DFT results

## Ba3 O12 Os2 Zr2 (P-4m2)
r2SCAN meta-GGA results
cell volume per atom: 14.1 A^3/atom

## B2 Nb1 Ni2 Re1 (Pmc21)
GGA-PBE results
cell volume per atom: 10.6 A^3/atom

## TaFeP (Pnma)
GGA-PBE results
cell volume per atom: 12.7 A^3/atom

## Li2PtGa (F-43m)
r²SCAN+rVV10 results
cell volume per atom: 13.4 A^3/atom
measured: volume = 13.97 Å³/atom (diffraction)

## tetrasodium silicate (P-421c)
r2SCAN meta-GGA results
cell volume per atom: 12.2 A^3/atom
measured: Na4SiO4 (P-1): volume = 12.71 Å³/atom (diffraction)

## zinc aluminum telluride (P-4m2)
r²SCAN+rVV10 results
cell volume per atom: 31.4 A^3/atom

## Mn2 Ru4 Si2 Y1 (I4/mmm)
r2SCAN meta-GGA results
cell volume per atom: 15.0 A^3/atom

## Be1 Ge1 N2 (P41212)
r2SCAN meta-GGA results
cell volume per atom: 9.6 A^3/atom

## Hf9 Re4 Sn1 (P63/mmc)
r2SCAN meta-GGA results
cell volume per atom: 20.3 A^3/atom

## Cu4 Si4 Y3 (Immm)
GGA-PBE results
cell volume per atom: 16.9 A^3/atom

## O3 Sb1 Sc1 (R-3)
r²SCAN+D4 results
cell volume per atom: 16.2 A^3/atom

## Pd3 Te2 (Cmcm)
r2SCAN meta-GGA results
cell volume per atom: 19.8 A^3/atom

## LuOsBeSi2 (I-4m2)
GGA-PBE results
cell volume per atom: 15.3 A^3/atom

## CaIr2B2 (Fddd)
GGA-PBE results
cell volume per atom: 14.9 A^3/atom
measured: volume = 14.59 Å³/atom (diffraction)

## C3 Os1 Ta4 (P63/mmc)
GGA-PBE results
cell volume per atom: 12.6 A^3/atom

## O6 Pd1 Pt1 Te1 (P312)
r2SCAN meta-GGA results
cell volume per atom: 11.9 A^3/atom

## B1 Be4 O8 P1 (R3)
r²SCAN0 results
cell volume per atom: 8.0 A^3/atom

## wurtzite silver monoiodide
r²SCAN+D4 results
cell volume per atom: 35.0 A^3/atom
measured: volume = 34.03 Å³/atom (diffraction)

## manganous bicarbonate (P21/c)
r²SCAN+U+rVV10 results
cell volume per atom: 9.6 A^3/atom

## K2 Pt1 Zn1 (P-3m1)
r2SCAN meta-GGA results
cell volume per atom: 32.1 A^3/atom

## Al2 Cu1 Li1 (Cmcm), spin polarisation off
r2SCAN meta-GGA results
cell volume per atom: 15.7 A^3/atom

## Sillén-type BaBiO2Br (Cmcm)
HSEsol results
cell volume per atom: 22.4 A^3/atom

## F8 Mn1 V1 (P21)
r²SCAN+U+rVV10 results
cell volume per atom: 13.8 A^3/atom

## NaMnO2 (P21/c)
r²SCAN+U results
cell volume per atom: 11.1 A^3/atom
measured: NaMnO2 (C2/m): volume = 10.70 Å³/atom (diffraction)